Calculated properties

| formula | space group | case | measured | method | remark | result |
|---|---|---|---|---|---|---|
| MoSSe | - | Cl substitutional on Se (ClSe) in a sheet, dopant: Cl, 14.3% | - | LDA | doubtful | work function 4.10 eV |
| MgCdGa<sub>4</sub>O<sub>8</sub> | #216 | - | - | PBE+D3(BJ) | - | formation energy -1.94 eV/atom |
| Cd<sub>3</sub>SSe<sub>2</sub> | #119 | - | - | r2SCAN+D3(BJ) | doubtful: it includes the strain energy of another functional's geometry | formation energy -0.75 eV/atom |
| SnGeSb4Te4Se4 | - | sheet | - | PBE | doubtful: it includes the strain energy of another functional's geometry | formation energy -0.18 eV/atom |
| ordered Mg<sub>0.5</sub>Zn<sub>0.5</sub>O | #8 | - | Mg0.5Zn0.5O (alloy): band gap = 4.5 eV (film, metastable solid solution) | HSE06@PBE | - | calculated band gap 3.71 eV |
| NbSSe | - | P substituting for Se in a sheet, 8.33% P | - | r2SCAN | doubtful | work function 6.05 eV |
| Co4HfZrSi3Ge | Amm2 | - | - | PBE | - | volume 13.7 Å³/atom |
| TiPtS<sub>4</sub> | #164 | neutral Pt antisite on the Ti site (PtTi), supercell size: 24 atoms, reference: pure elements | - | PET-OMAD-S (machine-learned potential) | doubtful: it includes the strain energy of another functional's geometry | formation energy 3.30 eV |
| Ge<sub>4</sub>SnSiN<sub>8</sub> | #1 | - | - | SevenNet-0 (machine-learned potential) | - | volume 11.9 Å³/atom |
| zincblende AlAs | - | - | band gap = 2.17 eV (indirect, approximate) | HSE06@PBE | - | calculated band gap 2.15 eV |
| Ge5SiN8 | R-3m | B substituting for Ge (4-fold site), 1 in 10 | - | PBEsol+D3 | - | calculated widest gap near the Fermi level 2.101 eV; calculated gap between filled and empty levels 0.000 eV |
| HfSnS<sub>4</sub> | #156 | As substitutional on S (AsS) (site 4 of 4), dopant: As, 6.25% | - | rev-vdW-DF2 | - | calculated widest gap near the Fermi level 0.509 eV; calculated gap between filled and empty levels 0.000 eV |
| Ga<sub>2</sub>AsI | #8 | isolated sheet, 1L | - | r2SCAN+D3(BJ) | doubtful | electron affinity 4.32 eV |
| TiTaCo<sub>8</sub>Cu<sub>2</sub> | #160 | - | - | r2SCAN | doubtful: it includes the strain energy of another functional's geometry | formation energy -0.03 eV/atom |
| orthorhombic NiGe | - | (100) face, 8.0 Å slab | - | PBE | - | density of states within about 0.2 eV of the Fermi level 0.575 states/eV per atom |
| α-KHF<sub>2</sub> | #140 | - | volume = 13.68 Å³/atom (diffraction) | PET-MAD-S 1.6 (machine-learned potential) | - | volume 13.3 Å³/atom |